Simulation summary

## Rb2TeSOF4 (Cm)
r2SCAN+D4 results
highest zone-centre vibration of the computed cell: 814.0 cm⁻¹
energy of mixing from Rb2TeO2F4 and Rb2TeS2F4 in the C2/m structure: 16.27 meV/atom

## ZnPt (Pm-3m)
DFT (PBEsol) results
remark: doubtful
mean Fermi velocity: 5.454 10⁵ m/s

## CrSi2 (Fddd), +3% biaxial strain in the (001) plane
AM05 results
volume: 12.0 Å³/atom
experiment: unstrained CrSi2 (P6422): volume = 12.02 Å³/atom (diffraction)

## Sc2TaNbO8 (C2)
r2SCAN meta-GGA results
mean electronic relative permittivity: 5.022
long-wavelength refractive index (mean over directions): 2.241

## Dy2AsO2 (I4/mmm)
SevenNet-l3i5 (machine-learned potential) results
shear modulus (Hill average): 27.64 GPa
Young's modulus (Hill average): 73.25 GPa
elastic constant C11: 150.1 GPa
elastic constant C12: 86.00 GPa
elastic constant C13: 15.67 GPa
elastic constant C33: 118.9 GPa

## InGa5Bi6 (P3m1), at 8 gigapascals
r2SCAN meta-GGA results
lattice constant a: 4.342 Å
lattice constant c: 21.18 Å
density: 8.246 g/cm³
mean distance to the nearest neighbour: 2.639 Å
shortest distance from Bi to its first shell of neighbours: 2.619 Å
longest distance from Bi to its first shell of neighbours: 2.775 Å

## Zr4GaSi (I422)
r2SCAN meta-GGA results
density of states within about 0.2 eV of the Fermi level: 0.714 states/eV per atom
Drude plasma energy (mean over directions): 3.957 eV
Drude plasma energy (in the basal plane): 3.494 eV
Drude plasma energy (along c): 4.751 eV
resistivity times mean free path, ρλ (mean over directions): 13.24 10⁻¹⁶ Ω m²
resistivity times mean free path, ρλ (in the basal plane): 15.39 10⁻¹⁶ Ω m²

## α-silicon nitride, +6.75% shear deformation between [0001] and [11-20]
evGW@r2SCAN results
theoretical band gap: 6.63 eV
experiment: unstrained Si3N4 (P31c): optical gap = 5.6 eV (powder, diffuse reflectance edge)

## Al2NP (P-4m2), ε_[100] = -2.4%, uniaxial
DFT-LDA results
volume: 14.4 Å³/atom

## V2CSi (Pmn2_1), constrained to the Mo2CSi lattice
HSE06 hybrid DFT results
density of states within about 0.2 eV of the Fermi level: 0.363 states/eV per atom

## Rb2AsPSe6 (Imm2)
HSE06 hybrid DFT results
mean electron mass: 0.49 m_e

## GeSi5 (I-4m2), at 1 gigapascals
DFT-LDA results
volume: 19.9 Å³/atom

## nickel monoaluminide (NiAl) (Pmmn)
r2SCAN meta-GGA results
bulk modulus: 170 GPa
experiment: NiAl (Pm-3m): bulk modulus = 166 GPa

## gallium arsenide (GaAs), biaxially strained by +2% in the (110) plane, cell otherwise fixed
ωB97X results
theoretical band gap: 4.95 eV
experiment: unstrained GaAs (zincblende, F-43m): band gap = 1.43 eV

## cupric oxide (CuO) (P4_2/mmc)
DFT (PBEsol) results
phonon-limited resistivity at 300 K: 32.8 μΩ cm

## paratellurite (tellurium dioxide)
r2SCAN meta-GGA results
mean electronic relative permittivity: 5.007
long-wavelength refractive index (mean over directions): 2.238
birefringence (extraordinary less ordinary index): 0.142
experiment: electronic permittivity = 5.38 (alpha, tetragonal paratellurite, single crystal, along c, 300 K, FT-IR reflectance), refractive index = 2.35, size of the birefringence = 0.16 (paratellurite, single crystal, at 589 nm)

## BaSrAgBi (F-43m), at 2 gigapascals
GAM results
lowest optical phonon at the zone centre (negative if imaginary): 66.53 cm⁻¹

## RbAsTe2 (R3m)
AK13 results
theoretical smallest direct gap: 1.697 eV

## MgC2 (P42/mnm), -0.5% biaxial strain in the (001) plane
DFT-LDA results
energy relative to the unstrained cell: 0.625 meV/atom
mean in-plane stress, positive in tension: -1.315 GPa

## ordered In0.5Ga0.5As (R3m)
r2SCAN meta-GGA results
density: 5.419 g/cm³
mean distance to the nearest neighbour: 2.515 Å
lattice constant a: 4.163 Å
lattice constant c: 40.97 Å
mean distance from the As site to its 4 nearest neighbours: 2.554 Å

## In2SrF4 (I4/mmm)
rVV10 results
energy of formation: -2.85 eV/atom

## Al2SeSCl2 (Pm)
HSE06+D3 results
density: 2.579 g/cm³
mean distance to the nearest neighbour: 2.171 Å
mean distance from S to its 3 nearest neighbours: 2.309 Å
mean distance from Se to its 3 nearest neighbours: 2.421 Å

## ZnSc4P4S (R3m)
r2SCAN meta-GGA results
energy of formation: -1.12 eV/atom

## TiRuNiAl (F-43m), on the lattice of TiFeNiAl
PBEsol+SOC results
net moment: 0.00 μB/atom

## NiPtBr6 (R-3)
TASK results
remark: not the ground state
hole mass (harmonic mean over directions): 1.964 m_e
largest spin moment on one atom: 1.486 μB

## trigonal barium disilicide
r2SCAN meta-GGA results
remark: without LO-TO splitting
top optical phonon: 402 cm-1
experiment: BaSi2 (orthorhombic, Pnma): highest zone-centre phonon = 486 cm⁻¹ (film, Raman microscopy)

## RuCu3Ni2 (P3m1)
r2SCAN meta-GGA results
net moment: 0.34 μB/atom

## CaMg2AsP (P-3m1), 2 + 2 superlattice
DFT (PBEsol) results
elastic constant C33: 93.41 GPa
elastic constant C44: 45.42 GPa
Poisson's ratio (Hill average): 0.211
longitudinal speed of sound in a polycrystal: 6.147 km/s
transverse speed of sound in a polycrystal: 3.719 km/s
elastic Debye temperature: 436.6 K

## ordered Hg0.5Cd0.5S (Cm)
PET-OMat-S (machine-learned potential) results
remark: without LO-TO splitting
top optical phonon: 276 cm-1

## Sc3VO4Br4 (Fmm2), at 1.5 gigapascals
vdW-DF results
net moment: 0.17 μB/atom

## Ba2ScTaO6 (C2/m)
DFT (PBEsol) results
elastic Debye temperature: 514.2 K

## BaCu2GaGe (I-4m2)
r2SCAN meta-GGA results
volume: 20.8 Å³/atom